DFT results

Q: What does HSE give for MnK2GeF6 (space group #148)?
A: The lattice constant a is 6.108 Å, the lattice constant c is 14.73 Å, the density is 3.346 g/cm³, the mean distance to the nearest neighbour is 2.251 Å, the shortest distance from F to its first shell of neighbours is 2.120 Å and the longest distance from F to its first shell of neighbours is 2.229 Å.

Task: estimate the r²SCAN+D3(BJ) result for orthorhombic silicon(IV) selenide (ε_biax = -1.5% in the (001) plane).
Answer: lattice constant a 5.855 Å, lattice constant b 9.523 Å, lattice constant c 5.843 Å, density 3.793 g/cm³, mean distance to the nearest neighbour 2.280 Å and shortest distance from Si to its first shell of neighbours 2.280 Å
In experiments on SiSe2 (Ibam), a = 5.76, b = 6.03, c = 9.76 Å (diffraction, on the paper's own axes). In experiments on unstrained SiSe2 (Ibam), the density is 3.65 g/cm³.

Task: estimate the r²SCAN result for Ag2GeSTe2 (space group #36) (-1.6% [100] uniaxial strain).
Answer: lattice constant a 12.98 Å, lattice constant b 7.448 Å, lattice constant c 6.894 Å, density 5.736 g/cm³, mean distance to the nearest neighbour 2.469 Å and shortest distance from Ag to its first shell of neighbours 2.545 Å

Q: What does r²SCAN give for In6GaN7 (space group R3)?
A: The lattice constant a is 9.220 Å, the lattice constant c is 8.544 Å, the density is 6.785 g/cm³, the mean distance to the nearest neighbour is 2.089 Å, the shortest distance from Ga to its first shell of neighbours is 1.973 Å and the longest distance from Ga to its first shell of neighbours is 1.975 Å.

Task: estimate the GGA-PBEsol result for Sc4Sr3O9 (space group #146).
Answer: lattice constant a 5.649 Å, lattice constant c 23.55 Å, density 4.490 g/cm³ and mean distance to the nearest neighbour 2.141 Å

Q: What does HSE give for TaRb3Te4 (space group #217)?
A: The lattice constant a is 8.918 Å, the density is 4.437 g/cm³ and the mean distance to the nearest neighbour is 3.000 Å.

Q: What does r²SCAN give for In5N2PAs2 (space group #160)?
A: The lattice constant a is 3.962 Å, the lattice constant c is 49.36 Å, the density is 5.813 g/cm³ and the mean distance to the nearest neighbour is 2.367 Å.

Task: estimate the HSE result for Zn2Hg3Mg2Te7 (space group #160).
Answer: lattice constant a 4.534 Å, lattice constant c 77.95 Å, density 6.011 g/cm³ and mean distance to the nearest neighbour 2.755 Å